DFT results

When Ti6IrCo (space group I4/mmm) is calculated with PET-OMat-S (machine-learned potential), the lowest zone-center optical phonon frequency (negative if imaginary) is 126.7 1/cm.
We ran MACE-MPA-0 (machine-learned potential) on MgCu2Se2 (space group R-3m) (remark: without LO-TO splitting) and found that its highest Γ-point phonon frequency is 266 1/cm.
When a neutral vacancy on the As sublattice (V_As) (site 4 of 4) in monoclinic Ga2AlBAs4 (space group Cm) (48-atom simulation cell, with respect to the elemental phases) is calculated with hybrid DFT (HSE06) (remark: doubtful: it includes the strain energy of another functional's geometry), the defect formation enthalpy ΔHf is 4.0 eV.
We ran TM on tetragonal BaSrFe4Se8 (space group P4/m) (remark: not the ground state; doubtful: it includes the strain energy of another functional's geometry) and found that its formation enthalpy is -0.7 eV per atom.
When the (010) face of orthorhombic Ta2Ti3C5 (space group Immm) (film 4.4 angstroms in thickness) is calculated with DFT (r2SCAN), the surface energy γ is 2.0 J/m².
When a neutral Mg-on-In antisite in MgCu2In (space group P63/mmc) (32-atom cell) is calculated with DFT (r2SCAN), the DOS near EF (about ±0.4 eV) is 0.295 states/eV per atom.
When the (100) face of tetragonal MgCu2SiSe4 (space group I-42m) (film 11.3 angstroms in thickness) is calculated with DFT (r2SCAN), the average nearest-neighbour interatomic distance is 2.316 Å, the film thickness measured between the outermost atomic centers is 11.55 Å and the smallest interatomic separation is 2.205 Å.
When trigonal HgBr2 (space group P-3m1) is calculated with r²SCAN+D3(BJ), the calculated maximum bandgap in the neighbourhood of the Fermi energy is 1.982 eV and the calculated energy gap between occupied and unoccupied states is 1.982 eV. Experimentally, HgBr2 (Cmc21) has a band gap of 3.6 eV (diffuse reflectance).
We ran r²SCAN+SOC on hexagonal TaNbInC (space group P-6m2) and found that its DOS near EF (about ±0.2 eV) is 0.411 states/eV per atom.
When a (0001) thin film of NbNi3 (~13 Å thick, outermost Nb replaced by Ta) is calculated with DFT (r2SCAN), the DOS near EF (about ±0.2 eV) is 0.454 states/eV per atom.
We ran MACE-MPA-0 (machine-learned potential) on the (110) surface of HfZr4C4N (space group I4/mmm) (7.0 Å film) and found that its surface energy γ is 2.0 J/m².
When cubic Sr6GeO8 (space group Fm-3m) is calculated with hybrid DFT (HSE06), the calculated maximum bandgap in the neighbourhood of the Fermi energy is 3.185 eV and the calculated energy gap between occupied and unoccupied states is 3.185 eV.
We ran DFT (r2SCAN) on Cr2Cu2SbS6 (space group C2/m) and found that its cell volume per atom is 21 Å3/atom.
We ran TM on an As-for-N substitution (As_N) in rhombohedral VTi3C3N (space group R3m) (on 1 of 4 sublattice sites) and found that its DOS near EF (about ±0.4 eV) is 0.332 states/eV per atom.
We ran DFT (r2SCAN) on neutral antisite Au on the Pd sublattice (Au_Pd) (site 2 of 3) in monoclinic Pd5AuAl6 (space group P2/m) (24-atom simulation cell) and found that its DOS near EF (about ±0.4 eV) is 0.236 states/eV per atom.
When Pd10SeS (space group P-1) is calculated with DFT-PBEsol, the compression modulus is 178 GPa.
We ran DFT (r2SCAN) on orthorhombic La3YPtCu3 (space group Pmm2) and found that its density ρ is 7.604 g/cm3, its average nearest-neighbour interatomic distance is 2.868 Å, its cell length a is 3.891 Å, its unit-cell parameter b is 4.559 Å, its c lattice constant is 10.97 Å and its average bond length from Y to its 7 closest atoms is 3.039 Å.
When the (010) face of monoclinic Cs2K2OsO4 (space group C2/m) (film 6.4 angstroms in thickness) is calculated with hybrid DFT (HSE06), the magnetic moment per atom is 0.2 μB/atom.
We ran optB88-vdW on a freestanding sheet of monoclinic InGa2Te2Se (space group Cm) (number of layers: 1) and found that its electron affinity χ is 3.7 eV.
We ran hybrid DFT (HSE06) on Se substituting for Te in TeO3 (space group R-3c) (1 in 8) and found that its calculated maximum bandgap in the neighbourhood of the Fermi energy is 2.667 eV and its calculated energy gap between occupied and unoccupied states is 2.667 eV. As measured, undoped TeO3 (VF3-type rhombohedral (phase I, beta-TeO3), R-3c) has a band gap of 3.25 eV (powder).
When monoclinic Zr2ZnSi (space group C2) is calculated with r²SCAN+rVV10, the DOS near EF (about ±0.4 eV) is 0.590 states/eV per atom.
When the (10-10) face of trigonal La2PdAl6 (space group P-3m1) (film 5.2 angstroms in thickness) is calculated with DFT-PBEsol (remark: doubtful), the DOS near EF (about ±0.2 eV) is 0.664 states/eV per atom.
We ran PET-OMat-S (machine-learned potential) on the (100) surface of Cd2SnSiAs4 (space group I-4) (14.9 Å film) and found that its surface energy γ is 0.5 J/m².
When the (11-20) face of rhombohedral ZnAlAsS (space group R3m) (film 3.9 angstroms in thickness) is calculated with r²SCAN+rVV10, the electron affinity χ is 3.1 eV.